Benchmark for NaCuSe (P4/nmm)

Lattice constant c: experiment: 6.82 Å (diffraction) | calculated: DFT-r2SCAN 6.81 Å; DFT-PBE 6.898 Å; DFT-PBEsol 6.81 Å
Volume: experiment: 19.11 Å³/atom (diffraction) | calculated: DFT-PBEsol 18.41 Å³/atom; DFT (LDA) 17.53 Å³/atom; DFT-r2SCAN 18.68 Å³/atom; DFT-HSE06 19.07 Å³/atom; PET-MAD-S 1.6 (machine-learned potential) 18.59 Å³/atom; LAK 19.02 Å³/atom; DFT-PBE 19.38 Å³/atom; PET-OMat-S (machine-learned potential) 19.15 Å³/atom; r2SCAN+rVV10 18.35 Å³/atom; RPBE 20.68 Å³/atom; CHGNet 0.3.0 (machine-learned potential) 19.17 Å³/atom; optB86b-vdW 18.78 Å³/atom; r2SCANh 18.69 Å³/atom; MACE-MPA-0 (machine-learned potential) 19.3 Å³/atom
Lattice constant a: experiment: 4.1 Å (diffraction) | calculated: DFT-PBE 4.106 Å; DFT-r2SCAN 4.049 Å; DFT-PBEsol 4.027 Å